First-principles data

Q: What does DFT-r2SCAN give for Ca$_2$Pd$_2$Ga in C2/c?
A: The average volume per atom is 21.3 Å³/atom.

Q: What does DFT-r2SCAN give for LaPdSbO$_6$ in P312?
A: The average volume per atom is 13.8 Å³/atom.

Task: estimate the DFT-r2SCAN result for Hf$_2$Mn$_3$Ir in R$\bar{3}$m.
Answer: average volume per atom 15.9 Å³/atom

Task: estimate the DFT-HSE06 result for hexagonal CoO.
Answer: average volume per atom 11.9 Å³/atom
Experimentally, CoO (Fm-3m) has a volume of 9.65 Å³/atom (diffraction).

Q: What does DFT-r2SCAN give for Mo8Ru56O in P3m1 (no spin)?
A: The average volume per atom is 13.7 Å³/atom.

Q: What does r2SCAN+rVV10 give for Mg$_4$Te$_3$Se in I$\bar{4}$2m?
A: The average volume per atom is 31.4 Å³/atom.

Q: What does DFT-HSE06 give for InAlSe$_3$ in P6$_1$?
A: The average volume per atom is 27.4 Å³/atom.

Task: estimate the r2SCAN+rVV10 result for AlGeP in P3m1.
Answer: average volume per atom 21.2 Å³/atom

Task: estimate the DFT-r2SCAN result for Ag$_3$AsO$_4$ in P$\bar{4}$3n.
Answer: average volume per atom 14.5 Å³/atom
Experimentally, it has a volume of 14.31 Å³/atom (diffraction).

Q: What does HSEsol give for Ba$_6$PtTi$_5$O$_{18}$ in P3m1?
A: The average volume per atom is 12.9 Å³/atom.

Task: estimate the DFT-r2SCAN result for SrPt$_3$O$_6$ in Cmmm.
Answer: average volume per atom 12.4 Å³/atom

Task: estimate the r2SCAN+rVV10 result for LiIn(IO$_3$)$_4$ in P$\bar{1}$.
Answer: average volume per atom 14.8 Å³/atom